First-principles data

DFT-r2SCAN gives RhO2 in I41/amd a calculated band gap of 0.00 eV. DFT-r2SCAN gives tetragonal Si₃Sn in P-4m2 (+2% biaxial strain in the (110) plane) an E_strain of 8.002 meV atom⁻¹ and an average in-plane stress (tensile positive) of 2.684 GPa. r²SCAN+rVV10 gives Al3O4 in Imma a ΔHf of -2.83 eV atom⁻¹. MACE-MPA-0 (machine-learned potential) gives Mg3Si2GeN6 in P31m a G_Hill of 44.90 GPa, a Young's modulus E in the Hill approximation of 120.7 GPa, a stiffness matrix element C11 of 209.9 GPa, a stiffness matrix element C12 of 80.40 GPa, a stiffness matrix element C13 of 71.21 GPa and a stiffness matrix element C33 of 301.4 GPa. DFT-r2SCAN predicts that hexagonal Ba₃Fe₂O₉W in P6₃mc has a largest single-site spin moment (m_max) of 4.000 μB. DFT (LDA) gives tetragonal CaInP₂Rb in P-4m2 (+2.4% biaxial strain in the (001) plane) a calculated lowest direct bandgap of 0.672 eV. DFT-PBE predicts that cubic Mg₃S₄Zn in Pm-3m (-0.75% biaxial strain in the (001) plane) (remark: without LO-TO splitting) has a highest Γ-point phonon frequency of 318 cm-1. PET-OMAD-S (machine-learned potential) gives tetragonal PtSi₂Ta in P4/mmm a volume of 14.3 Å³ per atom. DFT-PBEsol predicts that cubic P₄Si₃ in Fd-3m has a ΔHf of -0.05 eV atom⁻¹. DFT-PBEsol gives trigonal Al₂GaN₃ in P3m1 a G_Hill of 114.3 GPa, a Young's modulus E in the Hill approximation of 287.4 GPa, a stiffness matrix element C11 of 366.9 GPa, a stiffness matrix element C12 of 133.8 GPa and a stiffness matrix element C13 of 100.9 GPa. DFT-PBEsol gives trigonal Ge₃N₈Si₃ in P3 (+3% biaxial strain in the (11-20) plane) a unit-cell edge length a of 8.158 Å, a lattice parameter c of 5.997 Å, a calculated density of 4.086 g/cc, a mean NN distance of 1.785 Å, a shortest Si–neighbor distance in the first coordination shell of 1.750 Å and a maximum first-shell Si–neighbour separation r_max of 1.790 Å. PET-OMat-S (machine-learned potential) gives rhombohedral CN₄Nb₄W in R3m a frequency of the lowest Γ-point optical mode (negative values denote imaginary frequencies) of 78.48 cm-1. DFT-PBE predicts that monoclinic La₄O₄S₃Te in Cm (+1% biaxial strain in the (100) plane, other dimensions held) has a mean NN distance of 2.363 Å, a shortest S–neighbor distance in the first coordination shell of 2.146 Å and a maximum first-shell S–neighbour separation r_max of 2.451 Å. rVV10 predicts that monoclinic CGeSi₂ in Cm (-1.5% biaxial strain in the (001) plane) has a mean density of states in a window of roughly ±0.2 eV centred on EF of 0.348 states/eV per atom and an average in-plane stress (tensile positive) of -1.410 GPa. SevenNet-l3i5 (machine-learned potential) gives trigonal Cu₂MgO₄Si in P-3m1 a volume of 10.9 Å³ per atom. DFT-PBEsol gives monoclinic zirconium dioxide (-4.5% biaxial strain in the (001) plane) a volume of 11.1 Å³ per atom. In the lab, unstrained ZrO2 (P21/c) shows a volume of 11.73 Å³/atom (298 K, diffraction). DFT-r2SCAN predicts that KLaZr2O6 in I-42m has a volume of 13.9 Å³ per atom. LAK gives CsCl-type IrLu (remark: doubtful: the k-mesh, or the interpolation on it, may be too coarse) a mean density of states in a window of roughly ±0.2 eV centred on EF of 0.126 states/eV per atom. DFT-PBE predicts that a sheet of VS2 has a vacuum work function of 5.51 eV. GFN1-xTB (tight binding) predicts that orthorhombic MoReS₈W₂ in Imm2 (remark: doubtful: it relaxed to a cell whose proportions differ from the given one's by over 8%) has a volume of 17.2 Å³ per atom. DFT-PBEsol gives hexagonal CInScTa in P6₃mc (+1.6% biaxial strain in the (0001) plane, other dimensions held) a mean NN distance of 2.423 Å, a shortest C–neighbor distance in the first coordination shell of 2.179 Å and a maximum first-shell C–neighbour separation r_max of 2.275 Å. PW91 predicts that h-BN in P63/mmc (+1.6% uniaxial strain along [11-20], other dimensions held) has a calculated lowest direct bandgap of 3.484 eV. In the lab, BN (hexagonal (h-BN), P63/mmc) shows a smallest direct gap of 6.45 eV (film, doped, 300 K, photocurrent excitation spectroscopy). rigid-ion Morse (force field) gives BaSrZr2O6 in Pmm2 (+3% uniaxial strain along [001]) (remark: doubtful) an E_strain of 12.94 meV atom⁻¹ and a σ (uniaxial, tension positive) of 8.961 GPa. DFT-PBE gives tetragonal Ba₂O₆SnTi in P4/mmm a G_Hill of 95.52 GPa, a Young's modulus E in the Hill approximation of 235.7 GPa, a stiffness matrix element C11 of 262.5 GPa, a stiffness matrix element C12 of 88.60 GPa and a stiffness matrix element C13 of 89.74 GPa.